Calculated properties

Crystal, Space group, System, Method, Remark, Result, expt.
InBPAs, P-4m2, -, PBE, doubtful, D(E) averaged from about 0.2 eV below to about 0.2 eV above EF 0.084 states/eV per atom, -
MgGeN2, "P3m1, trigonal", -, PBE, without LO-TO splitting, highest-frequency Γ mode without LO–TO splitting 791 1/cm, -
MnPtNi6, "P4/mmm, tetragonal", using the MnFeNi6 cell parameters, PBEsol, doubtful, net magnetic moment μ 0.71 μB/atom, -
K2MgO2, Immm, on the lattice of K2PdO2, PBEsol, -, mean nearest-neighbor separation 2.234 Å; avg. NN distance at the Mg site (4 neighbors) 2.053 Å, -
LaScY2O6, P3m1, -, PBE, -, electron effective mass 1.44 mₑ, -
Sc2NbVAl4Sb4, C222, +0.8% biaxial strain in the (010) plane, PBEsol, -, volume 19.2 Å³/atom, -
NbMoCN, "P3m1, trigonal", -1.2% biaxial strain parallel to (0001), PET-MAD-S 1.6 (machine-learned potential), -, strain energy 4.504 meV per atom; avg. in-plane stress (+ = tension) -5.442 GPa, -
ordered Ge0.5Si0.5O2, "P21, monoclinic", -2.4% biaxial strain parallel to (100), PBE, doubtful, mean nearest-neighbor separation 1.685 Å; shortest bond length from Ge to its first coordination sphere 1.768 Å; longest Ge–neighbour distance in the first coordination sphere 1.781 Å, -
LiCoO2, "P4/mmm, tetragonal", -, PBE, -, volume 8.2 Å³/atom, "LiCoO2 (R-3m): volume 8.04 Å³/atom (298 K, diffraction)"
HfTa2ZrSi4, Pmm2, +2% biaxial strain in the (001) plane, r2SCAN, doubtful, strain energy 8.868 meV per atom, -
ordered K0.5Li0.5TaO3, "R3, rhombohedral", +2% [0001] uniaxial strain, SevenNet-l3i5 (machine-learned potential), doubtful, strain energy 2.850 meV per atom; longitudinal stress in uniaxial tension (+) or compression (−) 3.564 GPa, -
ordered SrHf0.5Zr0.5O3, "P4/mmm, tetragonal", -, PBEsol, -, D_calc 6.447 g/cm³; mean nearest-neighbor separation 2.223 Å; lattice constant a 5.819 Å; unit-cell edge length c 4.114 Å; avg. NN distance at the Sr site (12 neighbors) 2.910 Å, -